DFT results

[WC] Na3CdF6 (space group R3) (remark: doubtful: the average over energy may be far from the value at the Fermi level itself, and can even change the other way): density of states within about 0.2 eV of the Fermi level = 1.038 states/eV per atom
[GGA-PBEsol] LaCo2GeSi (space group I4mm) (remark: without LO-TO splitting): top optical phonon = 385 cm⁻¹
[GGA-PBEsol] In5P2AsBi2 (space group R3m): volume = 31 Å³ per atom
[GGA-PBEsol] MnTiF6 (space group Fm-3m): energy of formation = -3.0 eV per atom
[HSE] ordered HgS0.4Se0.4Te0.2 (space group R3m): volume = 29 Å³ per atom
[LAK] ordered MgS0.6Te0.4 (space group I-4m2): calculated smallest direct gap = 2.938 eV
[HSE06+D3(BJ)] HfSe2 (space group R-3m), at 2 GPa: calculated band gap = 0.8 eV [measured: HfSe2 (1T octahedral layered, P-3m1) at ambient pressure: band gap 1.13 eV]
[HSE] NiAuAg2 (space group R3m) (remark: doubtful): energy of formation = 0.0 eV per atom
[r²SCAN+D4] Ca3BAsO3 (space group P63/mmc): hole mass (harmonic mean over directions) = 0.837 m_e
[HSE] cubic CdTe, +3% uniaxial strain along [001], other dimensions held: calculated band gap = 1.4 eV [measured: unstrained CdTe (F-43m): band gap 1.56 eV (0 K)]
[HSE] wurtzite GaN, +4.5% shear strain between [0001] and [1-100]: calculated band gap = 3.1 eV [measured: unstrained GaN (2H, P63mc): band gap 3.39 eV (direct)]
[optPBE-vdW] TaWMo2Si8 (space group Pmmm): density of states within about 0.4 eV of the Fermi level = 0.228 states/eV per atom
[HSE] Au3Ga2B (space group Pmm2): calculated band gap = 0.0 eV
[MACE-MPA-0 (machine-learned potential)] ordered MgSnS0.5Se1.5 (space group Pmm2): energy of formation = -0.8 eV per atom
[EAM (force field)] CoPt2 (space group Immm): volume = 14 Å³ per atom
[r²SCAN] AlB3As4 (space group R3m), on the lattice of AlB3P4: calculated band gap = 0.0 eV
[r²SCAN+rVV10] SnC2N2O2 (space group P-1): energy of formation = -0.5 eV per atom
[GGA-PBEsol] CuSc3P2Te2 (space group P-4m2): volume = 25 Å³ per atom
[PET-MAD-S 1.6+D3(BJ) (machine-learned potential)] RbAu3S2 (space group P-3m1): shear modulus (Hill average) = 6.43 GPa, Young's modulus (Hill average) = 17.27 GPa, elastic constant C11 = 26.88 GPa, elastic constant C12 = 18.88 GPa, elastic constant C13 = 12.52 GPa, elastic constant C33 = 24.31 GPa
[r²SCAN] Ti3Cu2 (space group I4/mmm), on the lattice of Zr3Cu2 (remark: without LO-TO splitting): top optical phonon = 174 cm⁻¹
[GGA-PBEsol] V3WGa2C2 (space group P3m1): elastic constant C33 = 324.6 GPa, elastic constant C44 = 156.4 GPa, Poisson's ratio (Hill average) = 0.236, longitudinal speed of sound in a polycrystal = 6.563 km/s, transverse speed of sound in a polycrystal = 3.860 km/s, elastic Debye temperature = 557.0 K
[GGA-PBEsol] Zr4SnC2Sb (space group P-6m2): lowest optical phonon at the zone centre (negative if imaginary) = 72.12 cm⁻¹, resistivity from phonons at 300 K (in the basal plane) = 19.74 μΩ cm, resistivity from phonons at 300 K (along c) = 53.73 μΩ cm, electron-phonon coupling constant λ = 0.469, electrons' mean free path at 300 K = 5.959 nm
[SevenNet-l3i5 (machine-learned potential)] CsRb2BiF6 (space group R3): volume = 24 Å³ per atom
[DSH] ordered In0.5Al0.5N (space group R-3m), +1.6% biaxial strain in the (11-20) plane: calculated band gap = 2.8 eV [measured: In0.5Al0.5N (alloy, wurtzite, P63mc): optical gap 2.56 eV (film, sputtered on sapphire, degenerate n-type 10^20-10^21 cm-3, Burstein-Moss shifted)]
[PET-OMat-S (machine-learned potential)] Cu3InFe2S6 (space group C2) (remark: not the ground state): shear modulus (Hill average) = 23.11 GPa, Young's modulus (Hill average) = 60.94 GPa, highest zone-centre vibration of the computed cell = 322.9 cm⁻¹, energy of mixing from CuInS2 and CuFeS2 in the P-4m2 structure = 1.107 meV/atom, Poisson's ratio (Hill average) = 0.318, longitudinal speed of sound in a polycrystal = 4.451 km/s
[GGA-PBEsol] Lu6CoRhNi4 (space group I4/mmm): energy of formation = -0.5 eV per atom
[PET-OMat-S (machine-learned potential)] Ni2Ge (space group P63/mmc), +2% biaxial strain in the (0001) plane, other dimensions held (remark: without LO-TO splitting): top optical phonon = 260 cm⁻¹
[GGA-PBEsol] PrFeSi (space group P4/nmm): lowest optical phonon at the zone centre (negative if imaginary) = 99.64 cm⁻¹
[LDA] Pt9CdIn2 (space group P-3m1): energy of formation = -0.3 eV per atom
[Stillinger-Weber (force field)] ordered Cd0.2Zn0.8Se (space group R3m), -2.25% biaxial strain in the (0001) plane, other dimensions held: lowest optical phonon at the zone centre (negative if imaginary) = 40.37 cm⁻¹
[PET-OMat-S (machine-learned potential)] high-pressure clinoenstatite (MgSiO3) (space group C2/c) (remark: without LO-TO splitting): top optical phonon = 1026 cm⁻¹ [measured: MgSiO3 (R-3): highest zone-centre phonon 802 cm⁻¹ (powder, 293 K, Raman spectroscopy)]
[HSE] CsClF (space group I4/mmm): density = 3.511 g/cm³, mean distance to the nearest neighbour = 2.478 Å, lattice constant a = 4.286 Å, lattice constant c = 19.29 Å, mean distance from the Cl site to its 2 nearest neighbours = 2.249 Å